| formula | space group | system | theory | remark | result | measured |
|---|---|---|---|---|---|---|
| CuLi<sub>5</sub>O<sub>4</sub> | C2/m | (100) plane strained biaxially by -1.5%, remaining dimensions unchanged | hybrid DFT (HSE06) | - | calculated E<sub>g</sub> 2.82 eV | - |
| ScHfSnN | P-3m1 | - | hybrid DFT (HSE06) | - | calculated E<sub>g</sub> 0.00 eV | - |
| scheelite-type VScO<sub>4</sub> | I4<sub>1</sub>/a | - | HSEsol | - | calculated minimum direct energy gap 4.107 eV | VScO4 (I41/amd): optical gap = 3.49 eV (77 K, lowest band of the luminescence excitation spectrum) |
| ordered In<sub>0.5</sub>Al<sub>0.5</sub>P<sub>0.5</sub>As<sub>0.5</sub> | Pmm2 | (010) in-plane biaxial strain of -1.2% | hybrid DFT (HSE06) | - | calculated minimum direct energy gap 1.879 eV | - |
| Al<sub>2</sub>GaIn<sub>3</sub>P<sub>6</sub> | P3m1 | - | DFT (r2SCAN) | - | lowest zone-center optical phonon frequency (negative if imaginary) 40.18 cm^-1; κ<sub>l</sub>,avg (300 K) 30.33 W m-1 K-1; κ<sub>L</sub> perpendicular to c at 300 K 36.21 W m-1 K-1; directionally averaged lattice thermal conductivity at 300 K without isotope scattering 30.57 W m-1 K-1 | - |
| Hf2Ir | I4/mcm | - | PET-MAD-S 1.6 (machine-learned potential) | - | lowest zone-center optical phonon frequency (negative if imaginary) 64.90 cm^-1 | - |
| ordered La<sub>2</sub>Te<sub>1.5</sub>Se<sub>0.5</sub>S | Pm | - | PET-OMat-S+D3(BJ) (machine-learned potential) | - | bulk elastic modulus 28 GPa | - |
| InNaCs<sub>2</sub>I<sub>4</sub> | P2/m | - | r²SCANh | - | calculated E<sub>g</sub> 3.52 eV | - |
| TaK<sub>3</sub>S<sub>2</sub>Se<sub>2</sub> | Fmm2 | - | DFT (r2SCAN) | - | average electron effective mass 1.15 m_e | - |
| InAlCaO<sub>4</sub> | P2<sub>1</sub>/m | - | DFT (r2SCAN) | doubtful | hole effective mass (harmonic mean over directions) 2.159 m_e | - |
| chalcopyrite GaAgTe<sub>2</sub> | - | [110] axis strained uniaxially by -1.5% | DFT (PBEsol) | - | ΔE vs. the undeformed cell 1.101 meV atom⁻¹; uniaxial stress σ (positive in tension) -0.788 GPa | - |
| CoBa<sub>3</sub>N<sub>2</sub>O | P4/mmm | - | SevenNet-0 (machine-learned potential) | - | lowest zone-center optical phonon frequency (negative if imaginary) -92.85 cm^-1 | - |
| hexagonal Pd<sub>2</sub>Ge | P-62m | - | SevenNet-l3i5 (machine-learned potential) | - | lowest zone-center optical phonon frequency (negative if imaginary) 37.19 cm^-1 | - |
| RhIrFeGe | F-43m | - | DFT (PBEsol) | - | electronic density of states near the Fermi level (within about 0.2 eV) 1.318 states/eV per atom; mean Fermi speed 1.828 10⁵ m/s; spin polarization near E<sub>F</sub> -71.55 %; max. atomic spin moment m<sub>s</sub> 2.950 Bohr magnetons | - |
| Pb5SSeTe3 | R3m | - | DFT (r2SCAN) | - | V/N 32.0 Å³/atom | - |
| ordered Cs<sub>0.5</sub>K<sub>0.5</sub>HS | Pm | (100) in-plane biaxial strain of +2% | DFT (r2SCAN) | - | lowest zone-center optical phonon frequency (negative if imaginary) 40.35 cm^-1; mean high-frequency relative permittivity 2.672; mean long-wavelength refractive index 1.635 | - |
| Sr<sub>4</sub>S<sub>3</sub>O | C2/m | - | DFT (r2SCAN) | - | average nearest-neighbor distance at the 6-coordinate Sr site 2.926 Å | - |
| CuScS<sub>2</sub> | P3m1 | - | SevenNet-0+D3(BJ) (machine-learned potential) | without LO-TO splitting | maximum zone-center phonon frequency (no LO-TO splitting) 352 cm^-1 | - |
| ZnHgMgS<sub>3</sub> | Pmm2 | - | DFT (PBEsol) | - | V/N 22.2 Å³/atom | - |
| Si<sub>2</sub>CGe | P6<sub>3</sub>mc | (0001) in-plane biaxial strain of -1.5% | PET-OMAD-S (machine-learned potential) | - | ΔE vs. the undeformed cell 4.048 meV atom⁻¹; average in-plane normal stress (+ tensile, − compressive) -2.858 GPa | - |
| Pb<sub>2</sub>FeLiO<sub>6</sub> | R3 | - | DFT (r2SCAN) | without LO-TO splitting | maximum zone-center phonon frequency (no LO-TO splitting) 539 cm^-1 | - |
| θ-Al2O3 | C2/m | - | PET-OMat-S (machine-learned potential) | - | κ<sub>l</sub>,avg (300 K) 31.70 W m-1 K-1; directionally averaged lattice thermal conductivity at 300 K without isotope scattering 31.75 W m-1 K-1 | Al2O3 (phase not stated): thermal conductivity = 36 W/(m K) (alumina) |
| ordered In<sub>0.25</sub>Al<sub>0.75</sub>N | P3m1 | (0001) in-plane biaxial strain of +0.8% | DFT (PBEsol) | - | ΔE vs. the undeformed cell 1.662 meV atom⁻¹; average in-plane normal stress (+ tensile, − compressive) 2.881 GPa | - |
| AlMn<sub>2</sub>Fe<sub>2</sub> | R-3m | - | DFT (r2SCAN) | - | electronic density of states near the Fermi level (within about 0.2 eV) 0.535 states/eV per atom; spin polarization near E<sub>F</sub> -27.59 %; max. atomic spin moment m<sub>s</sub> 3.466 Bohr magnetons | - |
| SnTaV<sub>2</sub> | Cmcm | (001) in-plane biaxial strain of -1.5% | revTPSS | - | electronic density of states near the Fermi level (within about 0.2 eV) 0.869 states/eV per atom | - |
| ordered Al<sub>2</sub>Hf<sub>0.5</sub>Ti<sub>0.5</sub>O<sub>5</sub> | Amm2 | - | PBE0-1/3 | - | calculated minimum direct energy gap 6.841 eV | - |
| Ti<sub>6</sub>Hf<sub>3</sub>CN<sub>2</sub> | C2/m | - | r²SCAN+D3(BJ)-ATM+SOC | - | electronic density of states near the Fermi level (within about 0.4 eV) 0.592 states/eV per atom | - |
| ordered Mg<sub>0.25</sub>Zn<sub>0.75</sub>Se<sub>0.25</sub>S<sub>0.5</sub>Te<sub>0.25</sub> | Amm2 | - | DFT (PBEsol) | doubtful | mean high-frequency relative permittivity 6.567; mean long-wavelength refractive index 2.563 | - |
| IrGe<sub>2</sub> | Pnnm | - | DFT (r2SCAN) | - | electronic density of states near the Fermi level (within about 0.2 eV) 0.367 states/eV per atom | - |
| CdRbClBr<sub>2</sub> | P2<sub>1</sub>/m | - | TASK | - | average electron effective mass 0.65 m_e | - |
| AgCo2Al3 | P4/mmm | - | DFT (r2SCAN) | - | a-axis length 2.813 Å; c 9.787 Å; density 6.575 g/cc; mean nearest-neighbour (NN) spacing 2.500 Å; mean nearest-neighbour (NN) distance of silver for a coordination number of 14 2.922 Å | - |
| half-Heusler LiZnAs | F-43m | +1% uniaxial strain along [110] | SevenNet-l3i5 (machine-learned potential) | - | V/N 17.9 Å³/atom | - |